Simulation summary

Task: estimate the DFT (PBE) result for Sn substituting for Mo (site 2 of 2) in MoN (P63/mmc) (6.25% Sn).
Answer: lattice constant a 2.869 Å, lattice constant c 11.62 Å, mean distance from the doped site to its 6 nearest neighbours 2.394 Å and change in volume per atom 2.458 %

Q: What does DFT (PBEsol) give for Au incorporated on the Zn sublattice (site 3 of 6) in Zn₆S₄SeTe (#156) (1 out of 18)?
A: The lattice constant a is 3.886 Å, the lattice constant c is 19.45 Å, the mean distance from the doped site to its 4 nearest neighbours is 2.547 Å and the change in volume per atom is 0.325 %.

When InS (Pnnm) is measured, a = 4.443, b = 10.642, c = 3.94 Å (diffraction, on the paper's own axes) and the density is 5.2 g/cm³ (orthorhombic, 298 K).
Task: estimate the DFT (PBEsol) result for orthorhombic indium monosulfide (#58).
Answer: lattice constant a 4.370 Å, lattice constant b 10.66 Å, lattice constant c 3.941 Å, density 5.316 g/cm³, mean distance to the nearest neighbour 2.514 Å and shortest distance between two atoms 2.514 Å

Task: estimate the DFT (PBE) result for HfZrGe2 (Pmmn).
Answer: lattice constant a 3.967 Å, lattice constant b 7.629 Å, lattice constant c 5.069 Å, density 8.982 g/cm³, mean distance to the nearest neighbour 2.754 Å and shortest distance between two atoms 2.751 Å

Task: estimate the r2SCAN meta-GGA result for In₃PAsSb (#44).
Answer: lattice constant a 4.381 Å, lattice constant b 4.381 Å, lattice constant c 18.53 Å, density 5.342 g/cm³, mean distance to the nearest neighbour 2.651 Å and shortest distance between two atoms 2.602 Å

Q: What does PBE+D3(BJ) give for Sb incorporated on the Bi sublattice in beta-Bi₂Pd (1-in-18 doping, with -1.2% equibiaxial strain parallel to (001))?
A: The lattice constant a is 3.334 Å, the lattice constant c is 12.82 Å, the mean distance from the doped site to its 13 nearest neighbours is 3.326 Å and the change in volume per atom is -0.397 %.

Q: What does r2SCAN meta-GGA give for Se incorporated on the S sublattice in rocksalt magnesium sulphide (#225) (1 out of 27)?
A: The lattice constant a is 5.214 Å, the mean distance from the doped site to its 6 nearest neighbours is 2.662 Å and the change in volume per atom is 0.598 %.

Q: What does DFT (PBEsol) give for Mg substituting for Ga in Ga2AlP3 (I-4m2) (25% Mg)?
A: The lattice constant a is 3.857 Å, the lattice constant c is 16.81 Å, the mean distance from the doped site to its 4 nearest neighbours is 2.495 Å and the change in volume per atom is 3.061 %.

Q: What does PBE+D3(BJ) give for Mg incorporated on the Sb sublattice in Sb₂Se₂Te (#166) (Mg doping level: 25%)?
A: The lattice constant a is 4.067 Å, the lattice constant c is 27.85 Å, the mean distance from the doped site to its 6 nearest neighbours is 2.861 Å and the change in volume per atom is -4.527 %.

Q: What does rVV10 give for ordered W₀.₇₅Mo₀.₂₅Se₂ (#44)?
A: The lattice constant a is 3.353 Å, the lattice constant b is 26.33 Å and the lattice constant c is 5.809 Å.

Q: What does DFT (PBE) give for Hg incorporated on the Ga sublattice in CoCuGaAs (#31) (1 out of 8)?
A: The lattice constant a is 3.320 Å, the lattice constant b is 5.870 Å, the lattice constant c is 5.943 Å, the mean distance from the doped site to its 8 nearest neighbours is 2.774 Å and the change in volume per atom is 1.585 %.

Measurements on Al3Ir (P63/mmc) find c = 7.756 Å (Na3As type).
Q: What does DFT (PBE) give for Al₃Ir (#194)?
A: The lattice constant a is 5.449 Å and the lattice constant c is 4.543 Å.